{"compound": "C5 Si4 Sn1", "space_group": "P3m1", "method": "vdW-DF-C09", "directionally averaged hole effective mass (harmonic mean) [m₀]": 0.575}
{"compound": "As1 I1 Zn2", "space_group": "P-6m2", "system": "under 2 GPa", "method": "DFT-LDA", "DOS(EF) [states/eV per atom]": 0.211, "average Fermi velocity [10⁵ m/s]": 6.164}
{"compound": "CdI2-type HfS₂", "system": "biaxially strained by -3.6% in the (0001) plane", "method": "HSE06@PBE", "calculated minimum direct energy gap [eV]": 2.369}
{"compound": "Fe", "space_group": "Fm-3m", "method": "PW91", "remark": "doubtful", "magnetic moment [μB per atom]": 0.47, "experimental value": "Fe (bcc, Im-3m): saturation moment per atom 2.2 μB (0 K)"}
{"compound": "Bi2 Co1 Li6", "space_group": "P-62m", "method": "DFT (PBEsol)", "calculated band-gap energy [eV]": 0.00}
{"compound": "B2 AuZn", "space_group": "Pm-3m", "method": "DFT (PBE)", "formation energy from the elements [eV per atom]": -0.22, "experimental value": "formation enthalpy -46.1 kJ/mol (298 K)"}
{"compound": "Hf1 O9 Sr3 Ti1 Zr1", "space_group": "Amm2", "system": "biaxially strained by -0.75% in the (100) plane", "method": "r2SCAN meta-GGA", "calculated minimum direct energy gap [eV]": 3.377}
{"compound": "rocksalt CaS", "method": "r2SCAN meta-GGA", "volume [A^3/atom]": 23.1, "experimental value": "volume 23.03 Å³/atom (diffraction)"}
{"compound": "Hf4AuAgAl6", "space_group": "C2/m", "system": "+2% biaxial strain in the (001) plane, other dimensions held", "method": "DFT (PBEsol)", "mean nearest-neighbour distance [Å]": 2.788, "min. Ag–1NN distance [Å]": 2.620, "maximum distance from Ag to its first-shell neighbors [Å]": 2.660}
{"compound": "Ag1 In1", "space_group": "C2/m", "system": "biaxially strained by -1.2% in the (001) plane", "method": "r2SCAN meta-GGA", "frequency of the lowest Γ-point optical mode (negative values denote imaginary frequencies) [1/cm]": 57.67}
{"compound": "MgSnSTe", "space_group": "P4/mmm", "system": "at 2 GPa", "method": "DFT (PBE)", "volume [A^3/atom]": 25.1}
{"compound": "O6 Pb1 Sn1 Zr2", "space_group": "P4/mmm", "method": "HSE03", "calculated band-gap energy [eV]": 2.82}
{"compound": "Ga2 S1 Se3 Tl2", "space_group": "P3m1", "system": "under 1 GPa", "method": "HSE06 hybrid DFT", "remark": "doubtful: the step to a band edge, which was taken from another method's bands, may not hold here", "calculated band-gap energy [eV]": 0.46}
{"compound": "Pt1 S1 Se1", "system": "two-dimensional crystal", "method": "DFT-LDA", "remark": "doubtful", "electron affinity χ [eV]": 4.77}
{"compound": "Co1 Ni1 Si6 Ti1", "space_group": "I4mm", "system": "under 6 GPa", "method": "DFT (PBEsol)", "density of electronic states g(E) within roughly 0.2 eV on either side of the Fermi level [states/eV per atom]": 0.324}
{"compound": "Ge6 Pb1 Si5", "space_group": "P3m1", "system": "ε_[0001] = +1%, uniaxial", "method": "RPBE", "volume [A^3/atom]": 24.8}
{"compound": "C2 Ge1 Re6 Si1", "space_group": "P4/mmm", "method": "DFT (PBE)", "volume [A^3/atom]": 13.4}
{"compound": "O3 Si1 Zn1", "space_group": "Cm", "system": "ε_[001] = +2%, uniaxial", "method": "rigid-ion Morse (force field)", "volume [A^3/atom]": 10.1, "experimental value": "unstrained O3 Si1 Zn1 (C2/c): volume 11.05 Å³/atom (diffraction)"}
{"compound": "Ni1 Pt1 Si2", "space_group": "P2₁", "system": "biaxially strained by +1% in the (001) plane", "method": "DFT (PBEsol)", "a [Å]": 5.854, "lattice constant b [Å]": 5.444, "c [Å]": 6.781, "ρ [g/cm^3]": 9.527, "mean nearest-neighbour distance [Å]": 2.341, "min. Pt–1NN distance [Å]": 2.398}
{"compound": "Ga2 S2 Te1", "space_group": "I4₁md", "system": "+3.6% (001) biaxial strain, out-of-plane dimension fixed", "method": "SevenNet-l3i5 (machine-learned potential)", "strain energy [meV/atom]": 12.88, "mean in-plane normal stress in the tension-positive convention [GPa]": 1.983}
{"compound": "Al2 B1 Ga1 P4", "space_group": "P3m1", "method": "PET-MAD-S 1.6 (machine-learned potential)", "formation energy from the elements [eV per atom]": -0.41}
{"compound": "Hf1 O2", "space_group": "P4₂/nmc", "system": "biaxially strained by +3% in the (110) plane", "method": "HSE06@PBE", "calculated band-gap energy [eV]": 6.40, "experimental value": "unstrained Hf1 O2 (phase not stated): band gap 5.93 eV"}
{"compound": "V4GaS8", "space_group": "F-43m", "method": "DFT (PBE)", "remark": "doubtful: the average over energy may be far from the value at the Fermi level itself, and can even change the other way", "density of electronic states g(E) within roughly 0.4 eV on either side of the Fermi level [states/eV per atom]": 0.405, "spin polarization near the Fermi level [%]": -27.24}
{"compound": "Fe1 Ga1", "space_group": "Pm-3m", "method": "DFT (PBEsol)", "remark": "doubtful", "formation energy from the elements [eV per atom]": -0.14}
{"compound": "TiSi4C5", "space_group": "R3m", "method": "GFN1-xTB (tight binding)", "remark": "without LO-TO splitting", "highest optical phonon frequency at Γ [1/cm]": 796}
{"compound": "Al1 Bi2 Hf1 Tl1", "space_group": "P-4m2", "method": "r2SCAN+rVV10", "density of electronic states g(E) within roughly 0.2 eV on either side of the Fermi level [states/eV per atom]": 0.626}
{"compound": "Sn2Ge3Si3", "space_group": "P3m1", "method": "r2SCAN meta-GGA", "formation energy from the elements [eV per atom]": 0.12}
{"compound": "Ga2InAlP4", "space_group": "P3m1", "system": "P3m1 order with 10% unlike pairs", "method": "DFT (PBEsol)", "E − E(P3m1 order, 40% unlike pairs) [meV/atom]": -1.470}
{"compound": "Lu2 Mg9 Sc1", "space_group": "P-3m1", "method": "DFT (PBE)", "formation energy from the elements [eV per atom]": -0.02}
{"compound": "Cd5 Te8 Zn3", "space_group": "Cm", "method": "Stillinger-Weber (force field)", "volume [A^3/atom]": 31.8}
{"compound": "Ba2 Te4 Ti1", "space_group": "I4/mmm", "method": "DFT (PBEsol)", "a [Å]": 5.270, "c [Å]": 17.37, "ρ [g/cm^3]": 5.734, "mean nearest-neighbour distance [Å]": 2.908}
{"compound": "Ge1 O8 Si1 Sn2", "space_group": "Cmm2", "system": "+3% (010) biaxial strain, out-of-plane dimension fixed", "method": "DFT (PBE)", "strain energy [meV/atom]": 30.75, "mean in-plane normal stress in the tension-positive convention [GPa]": 14.26}